First-principles data

According to PBE+D3(BJ), Hf3SnS8 [P-3m1] has an electron effective mass of 0.51 m_e.
According to r²SCAN, Mg2SSe [P4/mmm] (+1.5% uniaxial strain parallel to [110]) has a calculated band gap of 2.8 eV.
At the PET-OMat-S (machine-learned potential) level, Cs2NaYCl6 (cesium sodium yttrium chloride) [P4/mmm] (P4/mmm ordering, 67% unlike pairs) shows an energy relative to the Fm-3m order of 36.31 meV/atom.
At the LDA level, Sc2S2Se [I-4m2] (under 6 GPa pressure) shows a change in volume of -6.893 %.
At the LDA level, Sn2GeC7 [Imm2] shows a density of states within about 0.2 eV of the Fermi level of 0.132 states/eV per atom.
At the GFN1-xTB (tight binding) level, SC16 gallium arsenide [Pa-3] (biaxially strained by +1.5% in the (111) plane) shows a volume of 23 Å³/atom. Experiment gives unstrained GaAs (F-43m) a volume of 22.59 Å³/atom (diffraction).
According to MACE-MPA-0 (machine-learned potential), PtPdSi [Pm] has a formation energy of -0.7 eV/atom.
According to PET-OMat-S (machine-learned potential), PtNi3 [C2/m] (+1% uniaxial strain along [001]) has an energy relative to the unstrained cell of 0.831 meV/atom and a uniaxial stress, positive in tension of 2.233 GPa.
At the GGA-PBEsol level, Ru4Rh2CoNiAl8 [Cmmm] shows a calculated band gap of 0.0 eV.
At the r²SCAN level, ThRu2Si2 [I4/mmm] shows a volume of 17 Å³/atom.
At the r²SCAN level, Pb2NbSnO6 [P4/mmm] shows a density of states within about 0.2 eV of the Fermi level of 0.366 states/eV per atom.
At the GGA-PBE level, SrAl2HfO6 [P4/mmm] (under 3 GPa pressure) shows a change in volume of -1.483 %.